Calculated properties

- LaZnSi (I-4m2): HSE06 DOS near E_F (about ±0.2 eV) 0.486 states/eV per atom
- Ti₂MoGa₂ (C2/m): PBEsol DOS near E_F (about ±0.2 eV) 0.596 states/eV per atom, modulus of rigidity (Hill average) 60.20 GPa, aggregate Young's modulus Y (VRH) 158.4 GPa, direction-averaged Drude plasma frequency 3.137 eV, ρ × λ (directional average) 16.63 10⁻¹⁶ Ω m², Poisson's ratio from the Hill-averaged bulk and shear moduli 0.315
- ZnSiAs₂ (R3m), biaxial ε_∥ = -2%, (11-20) plane: SG4 DOS near E_F (about ±0.2 eV) 0.145 states/eV per atom, E(ε) − E(0) 5.970 meV atom⁻¹, mean biaxial stress (tension positive) -2.173 GPa
- NiCuTe (F-43m), at 5 GPa: MS2 DOS near E_F (about ±0.2 eV) 0.481 states/eV per atom, average v_F 6.421 10⁵ m/s
- AgIn₂Sn (P4mm): r²SCAN DOS near E_F (about ±0.2 eV) 0.363 states/eV per atom
- Al₂C (P6₃/mmc): rVV10 (remark: doubtful) DOS near E_F (about ±0.2 eV) 0.050 states/eV per atom
- L12-ordered CrPt₃: HSEsol DOS near E_F (about ±0.2 eV) 0.986 states/eV per atom, spin polarization ratio near the Fermi energy 43.00 %, maximum spin magnetic moment on a single atom 3.367 Bohr magnetons [experiment: ordered moment = 2.22 μB (for Cr, 300 K, ordered alloy)]
- Cu₂SnSb (R3m): r²SCAN DOS near E_F (about ±0.2 eV) 0.399 states/eV per atom, average v_F 9.512 10⁵ m/s, direction-averaged Drude plasma frequency 7.283 eV, intraband plasma energy for polarisation parallel to the basal plane 7.006 eV, Drude plasma frequency for light polarized along c 7.807 eV, ρ × λ (directional average) 9.522 10⁻¹⁶ Ω m²
- TaW₃ (Immm): WC DOS near E_F (about ±0.2 eV) 0.378 states/eV per atom, average v_F 7.735 10⁵ m/s
- MgNi₂Ga (P6₃/mmc): WC DOS near E_F (about ±0.2 eV) 0.541 states/eV per atom
- Mg₂Pd₃Sb (P-3m1), (0001)-plane biaxial strain: +2.4%, cell clamped out of plane: r2SCAN+SOC DOS near E_F (about ±0.2 eV) 0.341 states/eV per atom, mean biaxial stress (tension positive) 5.552 GPa
- HfAg (P2₁/m), in the HfPd lattice: HSE06 DOS near E_F (about ±0.2 eV) 0.641 states/eV per atom, average v_F 3.478 10⁵ m/s
- Ta₂Nb₂Pt (Cm), uniaxially strained by +3.6% along [010]: BEEF-vdW DOS near E_F (about ±0.2 eV) 0.844 states/eV per atom, E(ε) − E(0) 9.957 meV atom⁻¹, axial stress under uniaxial loading (tensile positive) 4.973 GPa
- LaAuSn (P6₃mc), (0001)-plane biaxial strain: +2%, cell clamped out of plane: r2SCAN+D3(BJ) (remark: doubtful: the average over energy may be far from the value at the Fermi level itself, and can even change the other way) DOS near E_F (about ±0.2 eV) 0.216 states/eV per atom
- TaMoNiPt (Pmmm): r2SCAN+rVV10 DOS near E_F (about ±0.2 eV) 0.695 states/eV per atom, average v_F 3.892 10⁵ m/s
- CoN (F-43m): HISS DOS near E_F (about ±0.2 eV) 0.613 states/eV per atom, average v_F 5.681 10⁵ m/s
- La₃Zn₂Ga (Cmmm): r²SCAN DOS near E_F (about ±0.2 eV) 1.048 states/eV per atom, direction-averaged Drude plasma frequency 3.604 eV, ρ × λ (directional average) 15.77 10⁻¹⁶ Ω m²
- γ''-NbNi₃: PBEsol DOS near E_F (about ±0.2 eV) 0.416 states/eV per atom, average v_F 4.033 10⁵ m/s, direction-averaged Drude plasma frequency 4.204 eV, intraband plasma energy for polarisation parallel to the basal plane 4.540 eV, Drude plasma frequency for light polarized along c 3.435 eV, ρ × λ (directional average) 13.22 10⁻¹⁶ Ω m²
- Ba2SrNa (F-43m): WC DOS near E_F (about ±0.2 eV) 1.520 states/eV per atom
- B11 TiAg (P4/nmm), +2.4% uniaxial strain along [110]: HSE06 DOS near E_F (about ±0.2 eV) 0.308 states/eV per atom, average v_F 4.258 10⁵ m/s, E(ε) − E(0) 1.636 meV atom⁻¹, axial stress under uniaxial loading (tensile positive) 1.764 GPa
- HfRh₂Cu (P4/mmm): TASK DOS near E_F (about ±0.2 eV) 0.746 states/eV per atom, average v_F 3.373 10⁵ m/s
- Fe3Ge (Pm-3m), -0.8% biaxial strain in the (001) plane: BLYP DOS near E_F (about ±0.2 eV) 0.837 states/eV per atom, average v_F 2.462 10⁵ m/s, spin polarization ratio near the Fermi energy -46.41 %, maximum spin magnetic moment on a single atom 2.211 Bohr magnetons, E(ε) − E(0) 0.783 meV atom⁻¹, mean biaxial stress (tension positive) -1.259 GPa [experiment: unstrained Fe3Ge (Pm-3m): ordered moment = 2.2 μB (for Fe, magnetization and Mossbauer spectroscopy)]
- NbTaSnSe₆ (P3m1): rVV10 DOS near E_F (about ±0.2 eV) 0.512 states/eV per atom, modulus of rigidity (Hill average) 23.04 GPa, aggregate Young's modulus Y (VRH) 57.97 GPa, elastic stiffness coefficient c11 113.3 GPa, elastic stiffness coefficient c12 29.15 GPa, elastic stiffness coefficient c13 15.84 GPa
- B₂Al₃P₃Sb₂ (R3m): LDA DOS near E_F (about ±0.2 eV) 0.124 states/eV per atom
- LaYPd₂ (Fm-3m): MS-B86bl DOS near E_F (about ±0.2 eV) 0.644 states/eV per atom, average v_F 5.988 10⁵ m/s
- Rh₄SiP (R-3m): HSE06 DOS near E_F (about ±0.2 eV) 0.373 states/eV per atom, modulus of rigidity (Hill average) 71.90 GPa, aggregate Young's modulus Y (VRH) 196.6 GPa, elastic stiffness coefficient c11 340.1 GPa, elastic stiffness coefficient c12 172.3 GPa, elastic stiffness coefficient c13 224.7 GPa
- HfZr₃C₂N₂ (Pmmm), in the HfTi₃C₂N₂ lattice: HSE12 DOS near E_F (about ±0.2 eV) 0.148 states/eV per atom
- CsK₅Bi₂ (P3m1): optB88-vdW (remark: doubtful) DOS near E_F (about ±0.2 eV) 0.619 states/eV per atom
- Cr₃N₂ (R-3m), uniaxial [1-100] strain of -2.4%, laterally clamped: LDA DOS near E_F (about ±0.2 eV) 0.750 states/eV per atom
- MnAu₂ (I4/mmm): r2SCAN+SOC DOS near E_F (about ±0.2 eV) 0.321 states/eV per atom, maximum spin magnetic moment on a single atom 4.113 Bohr magnetons, max. abs. orbital moment on a single atom 0.011 Bohr magnetons [experiment: ordered moment = 3 μB (CaC2 type, for Mn)]
- Zr₃IrZnNiAl₃ (P-6): r²SCAN DOS near E_F (about ±0.2 eV) 0.365 states/eV per atom
- Sr2Ag3In (Cm), at 3 GPa: LDA DOS near E_F (about ±0.2 eV) 0.581 states/eV per atom